DFT results

tetragonal SbTe4 in P4/mcc, (001) biaxial strain, ε = +2.4% | PET-OMat-S (machine-learned potential) | total energy per atom referenced to zero strain: 7.354 meV atom⁻¹ | mean in-plane normal stress in the tension-positive convention: 1.170 GPa
monoclinic Ti7NiSi8 in Pm, (001) biaxial strain, ε = -1.5% | PET-OMat-S (machine-learned potential) | cell volume per atom: 14.3 Å³ per atom
CuGaS2 in P4/mmm, +3% uniaxial strain along [001] | r2SCAN meta-GGA | theoretical E_gap: 0.00 eV [experiment: unstrained CuGaS2 (I-42d): band gap = 2.47 eV (295 K, E0(A) transition)]
orthorhombic SnSi3O8 in Cmmm, Cmmm atomic arrangement | rigid-ion Morse (force field) | cell volume per atom: 9.2 Å³ per atom